Computed values

PBE predicts that HgCo2O4 in Pmma has a computed band-gap energy of 0.00 eV. GW (G0W0@r2SCAN) predicts that lithium beryllium phosphate (LiBePO4) in Pna21 has a computed band-gap energy of 10.18 eV. HSE06 predicts that La2O(CN2)2 in C2/c has a computed band-gap energy of 4.54 eV. HSE06 predicts that CsLuO2 in P3121 has a computed band-gap energy of 4.60 eV. DD-r2SCANH with spin-orbit coupling predicts that RbBaAlF6 in P63mc has a computed band-gap energy of 13.58 eV. r2SCAN+rVV10 gives BOF in Pmc21 a computed band-gap energy of 7.37 eV. r2SCAN predicts that TlMnSe2 in P63/mmc has a computed band-gap energy of 0.00 eV. r2SCAN+U gives NiVF8 in Pc a computed band-gap energy of 1.48 eV. r2SCAN predicts that Mn3Rh4As in Im-3m has a computed band-gap energy of 0.00 eV. DD-r2SCANH with spin-orbit coupling gives K2Se3 in Pnma a computed band-gap energy of 2.16 eV. r2SCAN predicts that MgBe2F6 in I-42m has a computed band-gap energy of 8.26 eV. HSEsol gives K2BaSbH in P4/mmm a computed band-gap energy of 1.03 eV. HSE06 predicts that LuMg2TaO6 in R3 has a computed band-gap energy of 6.27 eV. PBE gives Gd2PdCd in Fm-3m a computed band-gap energy of 0.00 eV. HSE06 predicts that Cs2Sr(O2)2 in I-42d has a computed band-gap energy of 4.27 eV. GW (G0W0@r2SCAN) gives LiSiBO4 in R3 (start: r²SCAN) a computed band-gap energy of 9.79 eV. HSE06 with spin-orbit coupling gives PbSnSeS in Pmn21 a computed band-gap energy of 1.07 eV. HSE06 predicts that HfSeS in P21/m has a computed band-gap energy of 1.43 eV. HSE06 gives La4Cu2O4Se3 in I4/mmm a computed band-gap energy of 2.78 eV. r2SCAN0 predicts that magnesium hexafluorozirconate (MgZrF6) in P312 has a computed band-gap energy of 10.60 eV. When BaGa2SnSe6 (trigonal, R3) is measured, the band gap is 1.95 eV. PBEsol gives BaGa2SnSe6 in P1 a computed band-gap energy of 1.32 eV. r2SCAN predicts that Na3BO3 in Cmc21 has a computed band-gap energy of 3.81 eV. r2SCAN gives La2NiPtGe6 in P4mm a computed band-gap energy of 0.00 eV. r2SCAN+rVV10 predicts that rubidium monoxide (Rb2O) in P-3m1 has a computed band-gap energy of 1.45 eV. PBE predicts that Li2Eu2Te3 in R-3m has a computed band-gap energy of 0.00 eV. When Be2SiO4 (R-3) is measured, the band gap is 8.5 eV (single crystal, 300 K, estimate from VUV reflection and luminescence excitation spectra). r2SCAN gives beryllium silicate (Be2SiO4) in I-42d a computed band-gap energy of 6.92 eV. As measured, GaP (phase not stated) has a band gap of 2.25 eV (298 K, from conductivity slope or optical absorption edge, not stated which). HSE06 gives GaP in I-43d a computed band-gap energy of 1.97 eV. HSE06 predicts that La2ScCrO6 in C2/c has a computed band-gap energy of 4.60 eV. HSE06 gives La2LuScO6 in P21/c a computed band-gap energy of 6.14 eV. HSE06 gives LuY2O4I in Cmc21 a computed band-gap energy of 5.51 eV. r2SCAN+rVV10 gives thallium(III) fluoride (TlF3) in I-4 a computed band-gap energy of 1.67 eV. GW (G0W0@r2SCAN) gives indium sulfide bromide (InSBr) in P21/c a computed band-gap energy of 3.74 eV.